Computed values

strontium iridium vanadium oxide (Sr2IrVO6) in I4/m, #87, (110) biaxial strain, ε = +2%; r2SCAN; volume: 12.1 Å³/atom
titanium tantalum niobium nitride (TiTaNbN3) in Imm2, #44; PBEsol; lattice constant a: 3.046 Å; lattice constant b: 4.321 Å; lattice constant c: 9.229 Å; density: 9.943 g/cm³; mean distance to the nearest neighbour: 2.133 Å; shortest distance from Ti to its first shell of neighbours: 2.084 Å
Ge3N8Si3 in C2, #5, (010) biaxial strain, ε = -1%; PBE0@PBE; calculated band gap: 5.27 eV
GaInPSb in Pmm2, #25; PBEsol; volume: 26.8 Å³/atom
Cd3PbSe2Te2 in Pm, #6, (010) biaxial strain, ε = -1.6%; SevenNet-l3i5 (machine-learned potential); volume: 35.1 Å³/atom
Al2AsP in P3m1, #156, (10-10) biaxial strain, ε = +3%; PBE+D3; lowest optical phonon at the zone centre (negative if imaginary): 92.34 cm⁻¹
rock-salt CSi, (001) biaxial strain, ε = +2%; non-SCC DFTB (tight binding) (remark: without LO-TO splitting); highest zone-center phonon: 888 cm-1 [observed: unstrained CSi (3-layer polytype, F-43m): highest zone-centre phonon 795 cm⁻¹ (Raman)]
Cd4HgSSe4 in R3m, #160, at 2 gigapascals; Stillinger-Weber (force field); volume: 26.3 Å³/atom
wurtzite AlSb, (0001) biaxial strain, ε = -2.4%; GW (G₀W₀@LDA); calculated band gap: 1.28 eV [observed: unstrained AlSb (phase not stated): band gap 1.6 eV (indirect, conduction minimum at X)]
intermetallic ZnAl in R-3m, #166, (0001) biaxial strain, ε = +1%; PBE+D3; lowest optical phonon at the zone centre (negative if imaginary): 108.5 cm⁻¹
lead iron tantalum oxide (Pb2FeTaO6) in P4/mmm, #123, (001) biaxial strain, ε = +1.6%; PET-OMat-S (machine-learned potential) (remark: not the ground state); volume: 13.5 Å³/atom
O6Si2Ti in C222, #21, ordered P2 structure with 67% unlike-atom pairs; MACE-MPA-0 (machine-learned potential); formation energy: -3.02 eV/atom
indium gold antimonide (In2AuSb3) in Imm2, #44, at the lattice parameters of In2GaSb3; PBEsol; calculated band gap: 0.00 eV
In2AlP2As in P3m1; GFN1-xTB (tight binding); lowest optical phonon at the zone centre (negative if imaginary): 30.72 cm⁻¹
Ru2CuNi in Pmmm; PET-OMat-S (machine-learned potential); formation energy: 0.28 eV/atom
hafnium molybdenum nitride (HfMoN2) in P-6m2, #187; PET-OMat-S (machine-learned potential); elastic constant C44: 118.8 GPa; Poisson's ratio (Hill average): 0.310; longitudinal speed of sound in a polycrystal: 6.227 km/s; transverse speed of sound in a polycrystal: 3.270 km/s; elastic Debye temperature: 493.4 K
strontium hafnium tin oxide (Sr3Hf2SnO9) in P-3m1, #164; SevenNet-0 (machine-learned potential); lowest optical phonon at the zone centre (negative if imaginary): -110.0 cm⁻¹
indium scandium oxide (In3ScO6) in R3, #146, under +1.5% shear between [1-100] and [11-20]; HSE03; calculated smallest direct gap: 3.347 eV
potassium manganese hydride (KMnH3) in Pm-3m, #221; SevenNet-0 (machine-learned potential); formation energy: -0.05 eV/atom
B2Co2O6Sr in I-42m, #121; PBE+U; largest spin moment on one atom: 2.700 μB
MgCdTe2 in P4/mmm, -1.5% uniaxial strain along [001], other dimensions held; LDA; lowest optical phonon at the zone centre (negative if imaginary): 23.87 cm⁻¹
GeN2Zn in R-3m, #166; optB88-vdW; lowest optical phonon at the zone centre (negative if imaginary): 125.8 cm⁻¹
barium zirconium oxide (BaZrO3) in Pm-3m, #221, at the lattice parameters of BaTiO3; MS2; calculated band gap: 3.71 eV [observed: unstrained BaZrO3 (Pm-3m): band gap 4.97 eV (powder, 295 K, diffuse reflectance)]
niobium tungsten molybdenum sulfide (Nb2WMoS8) in Pmm2, #25; RPBE; calculated band gap: 0.00 eV